First-principles data

With LDA, we obtain for ordered W0.5Mo0.5 (space group Fd-3m) a V/N of 15 A^3/atom. With MACE-MPA-0 (machine-learned potential), we obtain for Mn2Mo2Cr3Ru (space group Pmmm) a G_VRH of 93.79 GPa, a VRH Young's modulus of 242.7 GPa, a Poisson's ratio (Voigt–Reuss–Hill average) of 0.294, a longitudinal sound velocity vl (polycrystalline) of 6.105 km/s, a shear sound speed (polycrystalline) of 3.298 km/s and a Debye temperature ΘD from the average sound velocity of 460.8 K. Calculations on AlTiV (space group I4mm) (lattice fixed to that of CoVAl) with r2SCAN yield a net magnetization of 0.2 μ_B/atom. As measured, C6H8N2O2 (P21/c) at ambient pressure has a volume of 9.31 Å³/atom (293 K, diffraction). Calculations on C6H8N2O2 (space group P2_1/c) (P = 4.5 GPa) with BEEF-vdW yield a V/N of 8 A^3/atom. Calculations on Bi2Hg3KRb2 (space group R-3m) with MACE-MPA-0 (machine-learned potential) yield a V/N of 40 A^3/atom. Calculations on ScAl3N4 (space group P-43m) with HSE06 yield a calculated minimum vertical band gap of 4.901 eV, a G_VRH of 88.93 GPa, a VRH Young's modulus of 231.2 GPa, a stiffness matrix element C11 of 260.9 GPa, a stiffness matrix element C12 of 158.3 GPa and a stiffness matrix element C44 of 128.5 GPa. Calculations on Ir3Ni4 (space group C2/m) with PBEsol yield a density of states within about 0.2 eV of the Fermi energy of 1.307 states/eV per atom. With r2SCAN, we obtain for CdMg3O7Zn3 (space group R3m) ((0001) biaxial strain, ε = -2.4%) an average electron effective mass of 0.34 m0. Experimentally, ZnTe (F-43m) at ambient pressure has an electron mass of 0.12 m_e (average weighted mass). With HSE06, we obtain for zinc telluride (space group P6_422) (P = 6 GPa) an average electron effective mass of 0.24 m0. Calculations on BC2Ni3Sc6Zn3 (space group C2/m) with N12 (remark: doubtful: it includes the strain energy of another functional's geometry) yield a ΔHf of -0.3 eV atom⁻¹. Calculations on SiTiZr (space group Pnma) with MACE-MPA-0 (machine-learned potential) yield a G_VRH of 73.68 GPa, a VRH Young's modulus of 186.9 GPa, a Poisson's ratio (Voigt–Reuss–Hill average) of 0.268, a longitudinal sound velocity vl (polycrystalline) of 6.636 km/s, a shear sound speed (polycrystalline) of 3.736 km/s and a Debye temperature ΘD from the average sound velocity of 476.4 K. With PET-OMAD-S (machine-learned potential), we obtain for Ag9Al5Ga (space group R3) a ΔHf of 0.0 eV atom⁻¹.